Simulation summary

r²SCAN run on AlBN₂ (No. 115), +1% equibiaxial strain in (100) finished: average electron effective mass = 0.40 m_e
GGA-PBE run on GaAl₅P₅Sb (No. 8) finished: enthalpy of formation = -0.5 eV/atom
GGA-PBE run on V₆SnSb (No. 200), +1% equibiaxial strain in (110) finished: DOS within ~0.2 eV of EF = 0.975 states/eV per atom, E_strain = 2.060 meV per atom, average in-plane normal stress (+ tensile, − compressive) = 2.238 GPa
MACE-MPA-0 (machine-learned potential) run on InAlAsSb (Pmm2), on the lattice of GaAlAsSb finished: bulk modulus = 84 GPa
PET-MAD-S 1.6 (machine-learned potential) run on V₆GaSi (No. 200), -1.5% equibiaxial strain in (001) finished: E_strain = 3.835 meV per atom, average in-plane normal stress (+ tensile, − compressive) = -3.300 GPa
GGA-PBE run on Sc₅GaN₆ (No. 12), under +4.5% shear between [001] and [010] (remark: doubtful: the gap is so narrow that the bands may be inverted) finished: hole eff. mass (directional harmonic avg.) = 0.369 m_e
CHGNet 0.3.0+D3(BJ) (machine-learned potential) run on GeSiN2O (Cm), +1% biaxial strain in the (001) plane finished: E_strain = 1.225 meV per atom, average in-plane normal stress (+ tensile, − compressive) = 1.546 GPa
r²SCAN run on ordered ZnSi₀.₅Ge₀.₅As₂ (No. 7) finished: V/N = 22 Å³ per atom
optB88-vdW run on GeZrN2 (R-3m) finished: enthalpy of formation = -0.8 eV/atom
LDA run on HfZr3O8 (P-42m) finished: V/N = 11 Å³ per atom
GGA-PBE run on ordered Zn₀.₂₅Cd₀.₇₅S (No. 215), P4̄3m-type ordering finished: a-axis length = 5.808 Å, ρ = 4.500 g/cm^3, average nearest-neighbor distance ⟨dNN⟩ = 2.449 Å
GGA-PBEsol run on YScGa₄N₆ (No. 8) finished: calculated band gap Eg = 2.7 eV
GGA-PBE run on WSiC2 (P3m1), +2.25% shear strain between [11-20] and [0001] finished: DOS within ~0.4 eV of EF = 0.325 states/eV per atom
PBE+D3 run on AuAlCl₄ (No. 166) finished: calculated band gap Eg = 0.0 eV
PBE+D3(BJ) run on ordered W₀.₂₅Mo₀.₇₅Se₂ (No. 187), ε = +1% along [11̄00], all other strain components zero (remark: without LO-TO splitting) finished: maximum zone-center phonon frequency (no LO-TO splitting) = 348 cm^-1
PET-OMAD-S (machine-learned potential) run on CaMg₂AsBi (No. 156) finished: V/N = 26 Å³ per atom
PET-OMat-S (machine-learned potential) run on zinc-blende niobium(III) nitride (No. 216) finished: ΔE relative to the B1 phase = 188.8 meV per atom
rVV10 run on ordered In₀.₇₅Ga₀.₂₅Se₀.₇₅S₀.₂₅ (No. 156), +2% equibiaxial strain in (0001) finished: E_strain = 5.175 meV per atom, average in-plane normal stress (+ tensile, − compressive) = 1.411 GPa
PET-OMAD-S (machine-learned potential) run on BaN2 (I4/mmm) finished: V/N = 18 Å³ per atom; vs observed: BaN2 (C2/c): volume = 18.39 Å³/atom (295 K, diffraction)
rev-vdW-DF2 run on VSeTe (No. 187), -2.4% equibiaxial strain in (0001) finished: V/N = 22 Å³ per atom
PBE+D3(BJ) run on Sb₁₆Te₃ (No. 166), +1% equibiaxial strain in (0001) finished: V/N = 30 Å³ per atom
GGA-PBEsol run on Ta₄Nb₃C₇ (No. 166), +3% equibiaxial strain in (0001) finished: DOS within ~0.4 eV of EF = 0.340 states/eV per atom, E_strain = 35.74 meV per atom, average in-plane normal stress (+ tensile, − compressive) = 17.04 GPa
GGA-PBE run on ordered Zr₀.₇₅Ti₀.₂₅N (No. 123), +1.5% equibiaxial strain in (001) finished: wavenumber of the lowest-lying optical phonon at the Brillouin zone centre (negative if imaginary) = 135.3 cm^-1
r²SCAN run on GeBiSbTe4, sheet, +3% uniaxial strain along a shortest lattice vector, other dimensions held (remark: doubtful: the k-points may have missed a band edge, or a crossing of bands) finished: calculated Eg^dir = 1.026 eV